Simulation summary

magnesium gallium tin nitride (MgGa2SnN4) (space group Pmm2), -3.6% strain applied along the [010] axis; DD-RSH-CAM; computed smallest direct gap: 1.967 eV
ordered MoTe1.25S0.75 (space group Cm); r2SCAN; computed smallest direct gap: 1.079 eV
tin magnesium oxide (Sn2MgO3) (space group Pmn21); LAK; computed smallest direct gap: 1.800 eV
beryllium mercury selenide (BeHg4Se5) (space group I-4); B1WC; computed smallest direct gap: 0.517 eV
PbO (space group Fm-3m), on the lattice of BaO; PBE0; computed smallest direct gap: 1.221 eV; vs expt.: unstrained PbO (P4/nmm): smallest direct gap 2.84 eV (300 K, optical absorption)
CdH12TeO9 (space group R3), at 4.5 GPa; EV93; computed smallest direct gap: 4.954 eV
C18H10Cl2Bi2 (space group P21/c); HSE06+D3; computed smallest direct gap: 3.473 eV
cadmium calcium oxide (Cd3CaO4) (space group Cmmm); HSE06; computed smallest direct gap: 1.558 eV
Cu2ZnGeTe4 (space group Ama2), +0.75% uniaxial strain along [010]; HSE06; computed smallest direct gap: 0.348 eV
Hg4P6N12O (space group I-43m); HSE06; computed smallest direct gap: 2.416 eV
molybdenum chloride (MoCl6) (space group P-31m), P = 0.5 GPa; RS-DDH; computed smallest direct gap: 2.204 eV
wurtzite CdO; r2SCAN; computed smallest direct gap: 0.162 eV; vs expt.: CdO (Fm-3m): smallest direct gap 2.3 eV (approximate)